Simulation summary

compound; space group; system; measured; theory; remark; result
SrSnTi2O6; R3; on the lattice of SrSnHf2O6; -; LDA; -; hole mass (harmonic mean over directions) 1.331 m_e
C₂H₆Cl₂SO; P2₁; 6 GPa; -; r2SCAN+D4; -; calculated band gap 2.8 eV
alpha-cristobalite SiO2; P41212; +4.5% shear strain between [001] and [110]; -; non-SCC DFTB (tight binding); -; "energy relative to the unstrained cell 6.060 meV/atom; shear stress 3.196 GPa"
Ag₄Ni₅; I4/mmm; -; -; EAM (force field); -; "shear modulus (Hill average) 31.88 GPa; Young's modulus (Hill average) 86.81 GPa; elastic constant C11 117.9 GPa; elastic constant C12 88.87 GPa; elastic constant C13 101.2 GPa; elastic constant C33 130.7 GPa"
IrCuO₄; Cmmm; -; -; PBEsol; doubtful; volume 10 Å³ per atom
ZrCrCu; P4/nmm; -; -; r²SCAN; "not the ground state; doubtful"; density of states within about 0.2 eV of the Fermi level 1.083 states/eV per atom
CrSn₂TaO₈; Immm; -; -; r²SCAN; -; volume 11 Å³ per atom
SnSi7C2; Imm2; -; -; AM05; doubtful: it includes the strain energy of another functional's geometry; formation energy 0.2 eV per atom
Ti₅Al₂C₃ MAX phase; -; -; -; vdW-DF-C09; -; formation energy -0.9 eV per atom
AlB₄P₄Sb; Imm2; -; -; r²SCAN; -; density of states within about 0.2 eV of the Fermi level 0.022 states/eV per atom
Pb₂I₃Br; P3̄m1; -; -; LDA; -; mean electron effective mass 0.43 electron masses
Cu₂GeS₃; Imm2; -; Cu2GeS3 (Cc): band gap 1.59 eV (exciton photoluminescence); HSE06; doubtful; calculated band gap 0.7 eV
Y4SeO2; R-3m; -; -; v2-sregTM; -; density of states within about 0.2 eV of the Fermi level 0.478 states/eV per atom
GaSe2; P1; +2.4% uniaxial strain along [100], other dimensions held; -; TASK; -; hole mass (harmonic mean over directions) 0.968 m_e
Fe6InSb; P4/mmm; +3.6% biaxial strain in the (001) plane, other dimensions held; -; r²SCAN; -; net magnetic moment 2.1 μB per atom
V₂Cu₃Ni₃; Pmmm; +1.2% uniaxial strain parallel to [010]; -; PBEsol; -; volume 12 Å³ per atom